Calculated properties

| Formula | Space group | Case | lab value | Theory | Remark | Result |
|---|---|---|---|---|---|---|
| ScAlTa2O8 | P2/m | - | - | HSE | - | calculated min. direct gap 3.870 eV |
| KBa2AgBr6 | R3 | - | - | GGA-PBEsol | without LO-TO splitting | highest phonon wavenumber at q = 0 (without LO–TO splitting) 141 1/cm |
| Al4TeSeS2 | R3m | external pressure of 2 GPa | - | r2SCAN+D3(BJ) | - | lattice parameter a 3.700 angstrom; c-axis lattice parameter 47.36 angstrom; crystal density 3.360 g cm⁻³; mean distance to the closest neighbouring atom 2.416 angstrom; minimum first-shell distance around Se 2.424 angstrom; distance from Se to its farthest first-shell neighbor 2.424 angstrom |
| Na2HfBr2I4 | C2/m | - | - | PET-OMat-S (machine-learned potential) | - | V/N 41.8 A^3/atom |
| Ti3Ru | P4/mmm | - | - | HSE12s+SOC | - | V/N 15.7 A^3/atom |
| CoC2N2S2 | C2/m | - | ordered moment = 3.018 μB (for Co, 1.5 K, powder neutron diffraction) | DFT-LDA | - | maximum atom-resolved spin moment 0.692 Bohr magnetons |
| aluminium monoselenide | R-3m | using the AlTe cell parameters | - | r2SCAN+D3(BJ) | - | mean distance to the closest neighbouring atom 2.552 angstrom; average Se-site bond length (3 nearest neighbors) 2.554 angstrom |
| ZrWS2Te2 | P3m1 | - | - | HSE | - | density of states within about 0.2 eV of the Fermi energy 0.166 states/eV per atom |